Calculated properties

r2SCAN run on tetragonal TaV in P4/nmm, at the lattice parameters of VW finished: resistivity from phonons at 300 K (in the basal plane) = 23.30 μΩ cm, resistivity from phonons at 300 K (along c) = 24.66 μΩ cm, electron-phonon coupling constant λ = 1.263, electrons' mean free path at 300 K = 2.059 nm [expt.: unstrained Ta0.5V0.5 (alloy, Im-3m): electron–phonon coupling constant 0.558 (by McMillan's formula, McMillan formula)]